DFT results

Formula & Space group & System & Theory & Remark & Result & measured \\
\hline
LuAuGe & F-43m & compare: structure & DFT-PBEsol & - & volume in PBEsol 21.41 Å³ per atom; formation energy in PBEsol -0.737 eV per atom & LuAuGe (P63mc): volume 19.68 Å³/atom (diffraction) \\
CaIr4Zn2Ge2 & I4/mmm & compare: mixture & DFT-PBEsol & - & volume in PBEsol 15.72 Å³ per atom; formation energy in PBEsol -0.410 eV per atom & - \\
Na6Si2O6(O2) & P1 & compare: mixture & DFT-PBEsol & - & volume in PBEsol 12.43 Å³ per atom; formation energy in PBEsol -2.019 eV per atom & - \\
BeAl2C2 & Pnma & compare: mixture & DFT-PBEsol & - & volume in PBEsol 10.01 Å³ per atom; formation energy in PBEsol -0.112 eV per atom & - \\
tetragonal La2CsI5 & I4/mcm & compare: mixture & DFT-PBEsol & - & volume in PBEsol 38.42 Å³ per atom; formation energy in PBEsol -1.435 eV per atom & - \\
tetragonal NiHoSb2 & P4/nmm & compare: mixture & DFT-PBEsol & 4f levels left out & volume in PBEsol 21.13 Å³ per atom; formation energy in PBEsol -0.725 eV per atom & - \\
orthorhombic Al2CsF7 & Cmcm & compare: mixture & DFT-PBEsol & - & volume in PBEsol 14.39 Å³ per atom; formation energy in PBEsol -3.439 eV per atom & - \\
hexagonal NiLu2Ge3 & P6/mmm & compare: mixture & DFT-PBEsol & - & volume in PBEsol 18.14 Å³ per atom; formation energy in PBEsol -0.698 eV per atom & - \\
ZrCuZn & Imma & compare: structure & DFT-PBEsol & - & volume in PBEsol 15.36 Å³ per atom; formation energy in PBEsol -0.217 eV per atom; largest moment on an atom in PBEsol 0.46 μB & - \\
beta-Cu2P2O7 & - & compare: mixture & DFT-PBEsol & - & volume in PBEsol 11.14 Å³ per atom; formation energy in PBEsol -1.632 eV per atom; largest moment on an atom in PBEsol 0.59 μB & volume 10.91 Å³/atom (diffraction) \\
B2 ScCu & Pm-3m & compare: mixture & DFT-PBEsol & - & volume in PBEsol 16.52 Å³ per atom; formation energy in PBEsol -0.271 eV per atom & volume 17.26 Å³/atom (diffraction) \\
cubic SnNi2Mg & Fm-3m & compare: unasked & DFT-PBEsol & - & volume in PBEsol 14.13 Å³ per atom; formation energy in PBEsol -0.292 eV per atom & volume 14.17 Å³/atom (diffraction) \\